Computed values

Crystal; Space group; Theory; Lattice constant a [Å]; Lattice constant c [Å]; experiment
Cs3Sb2Br9; P-3m1; rVV10; 7.857; 9.748; a = 7.896, c = 9.699 Å (trigonal layered halide perovskite, synchrotron powder XRD)